We ran r²SCAN+rVV10 on SiS2-type beryllium diiodide and found that its theoretical direct-gap volume deformation potential a$_{V}$ is 4.09 eV and its bulk modulus (K) is 9.8 GPa.
We ran r²SCAN on RbScO$_{2}$ (space group P6$_{3}$/mmc, #194) and found that its theoretical direct-gap volume deformation potential a$_{V}$ is -1.27 eV and its bulk modulus (K) is 106 GPa.
We ran r²SCAN+rVV10 on TlErSe2 (space group R-3m) (remark: 4f levels left out) and found that its theoretical direct-gap volume deformation potential a$_{V}$ is 0.55 eV and its bulk modulus (K) is 47.6 GPa.
We ran r²SCAN+U on Co$_{4}$Nb$_{2}$O$_{9}$ (space group P$\bar{3}$c1, #165) and found that its theoretical direct-gap volume deformation potential a$_{V}$ is 2.54 eV, its fractional change in magnetic moment per fractional change in volume is 0.11 and its bulk modulus (K) is 174 GPa. As measured, Co4Nb2O9 (P-3c1) has a bulk modulus of 158.2 GPa (equation-of-state fit to high-pressure cell volumes).
When BaZrSiO$_{5}$ (space group C2/c, #15) is calculated with r²SCAN, the theoretical direct-gap volume deformation potential a$_{V}$ is -2.33 eV and the bulk modulus (K) is 120 GPa.
We ran r²SCAN+U on NiTi$_{2}$O$_{2}$(PO$_{4}$)$_{2}$ (space group P2$_{1}$/c, #14) and found that its theoretical direct-gap volume deformation potential a$_{V}$ is 2.67 eV, its fractional change in magnetic moment per fractional change in volume is -0.01 and its bulk modulus (K) is 107 GPa.
We ran r²SCAN+rVV10 on AgInGa4Te8 (space group C2) and found that its theoretical direct-gap volume deformation potential a$_{V}$ is -0.85 eV and its bulk modulus (K) is 33.6 GPa.
We ran r²SCAN+rVV10 on BiAsSe$_{3}$ (space group P2$_{1}$/m, #11) and found that its theoretical direct-gap volume deformation potential a$_{V}$ is 1.99 eV and its bulk modulus (K) is 16.9 GPa.
When Bi2InS4Cl (space group C2/m) is calculated with r²SCAN+rVV10, the theoretical direct-gap volume deformation potential a$_{V}$ is 1.14 eV and the bulk modulus (K) is 43.0 GPa.
We ran r²SCAN+U+rVV10 on dirubidium manganese tetrachloride (space group I4/mmm, #139) and found that its theoretical direct-gap volume deformation potential a$_{V}$ is 1.19 eV, its fractional change in magnetic moment per fractional change in volume is 0.08 and its bulk modulus (K) is 25.3 GPa.
When CuPO$_{3}$ (space group R$\bar{3}$, #148) is calculated with r²SCAN, the theoretical direct-gap volume deformation potential a$_{V}$ is 2.40 eV and the bulk modulus (K) is 17.0 GPa.
When lithium sulfocyanate (space group Pnma, #62) is calculated with r²SCAN, the theoretical direct-gap volume deformation potential a$_{V}$ is 0.76 eV.
We ran r²SCAN+rVV10 on BiIn3S6 (space group P21/m) and found that its theoretical direct-gap volume deformation potential a$_{V}$ is 1.52 eV and its bulk modulus (K) is 31.9 GPa.
When Bi2MgZrO6 (space group R3) is calculated with r²SCAN, the theoretical direct-gap volume deformation potential a$_{V}$ is 1.87 eV and the bulk modulus (K) is 81.2 GPa.
When As$_{2}$P (space group C2/m, #12) is calculated with r²SCAN+rVV10, the theoretical direct-gap volume deformation potential a$_{V}$ is 2.01 eV and the bulk modulus (K) is 15.9 GPa.
When Li$_{2}$InGaTe$_{4}$ (space group I$\bar{4}$, #82) is calculated with r²SCAN+rVV10, the theoretical direct-gap volume deformation potential a$_{V}$ is -2.91 eV and the bulk modulus (K) is 29.4 GPa.